Calculated properties

Compound, Symmetry, Case, Method, Remark, Result, lab value
AlInPSb, No. 25, -, PBEsol, without LO-TO splitting, highest phonon wavenumber at q = 0 (without LO–TO splitting) 366 1/cm, -
L12 CoNi3, -, -, LDA, -, magnetization M 0.87 μB/atom, "Co0.25Ni0.75 (alloy, fcc, Fm-3m): saturation moment per atom = 0.876 μB (298 K)"
CaNi2PdZn2, No. 164, -, r2SCAN, -, ΔEf -0.25 eV/atom, -
AsGa5InP5, No. 156, -, PET-OMat-S+D3(BJ) (machine-learned potential), -, bulk modulus K 75 GPa, -
CGeSi10, No. 156, -3% biaxial strain in the (0001) plane, HSE12s, -, mean atomic volume 17.7 Å^3/atom, -
CLa2, No. 164, -, WC, -, electronic DOS in a window of about ±0.2 eV centered on the Fermi energy 0.771 states/eV per atom; average band velocity magnitude at EF 3.392 10⁵ m/s, -
Al3N2P, I-4m2, -, HSE06, -, lowest zone-center optical phonon frequency (negative if imaginary) 186.8 1/cm, -
manganese gallate, No. 164, -, LDA+U, not the ground state, magnetization M 0.70 μB/atom, -
AuCuLaPd, No. 47, -, PET-OMAD-S (machine-learned potential), without LO-TO splitting, highest phonon wavenumber at q = 0 (without LO–TO splitting) 149 1/cm, -
palladium trifluoride, No. 167, -, r2SCAN, doubtful, unit-cell edge length a 5.091 Å, "a = 5.009, c = 14.118 Å (PdF3 type)"
Cd2Zn5Se7, R3m, -, PET-MAD-S 1.6 (machine-learned potential), -, bulk modulus K 56 GPa, -
magnesium telluromolybdate, No. 149, -, SevenNet-l3i5 (machine-learned potential), -, lowest zone-center optical phonon frequency (negative if imaginary) 95.00 1/cm, -
diiron phosphide, No. 140, -, SOGGA, -, ΔEf -0.44 eV/atom, Fe2P (P-62m): formation enthalpy = -161 kJ/mol (298 K)
Rh7Ru, No. 225, -, PBEsol, without LO-TO splitting, highest phonon wavenumber at q = 0 (without LO–TO splitting) 245 1/cm, -
KPoRb, No. 119, -, PBEsol, -, low-frequency dielectric constant 6.4, -
AuIn2, Fm-3m, +1% biaxial strain in the (110) plane, PBEsol, -, mean atomic volume 23.6 Å^3/atom, unstrained AuIn2 (Fm-3m): volume = 22.91 Å³/atom (diffraction)
CaIn2Te4, Cccm, -, LDA, -, theoretical Eg 0.69 eV, -
molybdenum dinitride, No. 194, -1.2% uniaxial strain along [11-20], r2SCAN, -, "lowest zone-center optical phonon frequency (negative if imaginary) 160.0 1/cm; average lattice thermal conductivity at 300 K 127.2 W/(m·K); κL (⊥ c, 300 K) 124.2 W/(m·K); c-axis lattice thermal conductivity at 300 K 133.3 W/(m·K); direction-averaged lattice contribution to the thermal conductivity at 300 K with every element isotopically pure 177.9 W/(m·K)", -
Ge2SSe3, Cm, -3.6% biaxial strain in the (001) plane, GW (G0W0@r²SCAN), -, theoretical Eg^dir 2.588 eV, -
Al8PAs7, R3m, -, PBE0, -, theoretical Eg 2.74 eV, -
AsGa2In2P3, No. 160, -, HSE06, -, theoretical Eg^dir 1.319 eV, -
ClFeKO6, No. 149, -, PBE0, -, mean atomic volume 12.6 Å^3/atom, -
CaLaAlGaSi2, C2/m, -, HSE06, -, mean atomic volume 22.3 Å^3/atom, -
Au2GaY2, No. 65, -, MACE-MPA-0 (machine-learned potential), without LO-TO splitting, highest phonon wavenumber at q = 0 (without LO–TO splitting) 161 1/cm, -
CsScMnCl6, P312, -, r2SCAN, -, theoretical Eg 3.07 eV, -
Pb3Se6Sn2, No. 5, -, PBEsol, -, mean atomic volume 28.7 Å^3/atom, -
AuLaN, No. 129, -, TPSS, -, mean atomic volume 18.3 Å^3/atom, -
PbSeTe3Zn3, No. 25, -, EV93, -, theoretical Eg^dir 1.851 eV, -
calcium oxide, No. 194, -, r2SCAN, -, unit-cell edge length a 3.318 Å; lattice parameter c 5.821 Å; mass density 3.356 g/cm³; average nearest-neighbor distance 2.406 Å; average nearest-neighbor distance around Ca (CN = 6) 2.406 Å, "CaO (lime, Fm-3m): density = 3.37 g/cm³"
CdSnBi2, I-42d, -, HSE06, -, mean atomic volume 38.1 Å^3/atom, -
K2AgRhF6, Fm-3m, -, r²SCAN+D3(BJ), -, ΔEf -2.24 eV/atom, -
Cu2GeO4, No. 15, -1.2% uniaxial strain along [100], MACE-MPA-0+D3(BJ) (machine-learned potential), without LO-TO splitting, highest phonon wavenumber at q = 0 (without LO–TO splitting) 668 1/cm, -